With rev-vdW-DF2, we obtain for Cl$_6$IP (space group P$\bar{4}$2$_1$m, tetragonal) a theoretical direct band gap of 1.950 eV. With PBEsol, we obtain for α-dimagnesium tricarbide (at 12 GPa) a theoretical direct band gap of 2.563 eV. With HSE06, we obtain for a two-dimensional structure of Bi$_2$Ge$_2$Te$_5$ a theoretical direct band gap of 1.282 eV. Calculations on GaO$_5$SrTa (space group C2/c, monoclinic) with HSE06 yield a theoretical direct band gap of 5.289 eV. Calculations on Se3Te2 (space group Cc) (+3.6% biaxial strain in the (001) plane, other dimensions held) with rev-vdW-DF2 yield a theoretical direct band gap of 0.969 eV. Measurements on Te0.4Se0.6 (alloy, P3121) find a band gap of 1.25 eV (film, transmittance and reflectance). Calculations on sulfuric anhydride (SO$_3$) (space group Ama2, orthorhombic) with MN12-SX yield a theoretical direct band gap of 7.534 eV. With HSE06, we obtain for Pb4STe3 (space group R3m) a theoretical direct band gap of 0.863 eV. Calculations on Br$_2$Cl$_4$HfRb$_2$ (space group C2/m, monoclinic) with HSE06 yield a theoretical direct band gap of 4.983 eV.